DFT results

Q: What does HSE give for Si2GeO6 (C222)?
A: The theoretical E_g is 6.65 eV.

Task: estimate the HSE06@PBE result for the (10-10) MgLiP surface (P-62m) (11.3 Å thin film).
Answer: theoretical E_g 1.35 eV
As measured, bulk MgLiP (cubic MgAgAs type (C1b, half-Heusler), F-43m) has a band gap of 2.3 eV (powder, 300 K, UV-Vis diffuse reflectance).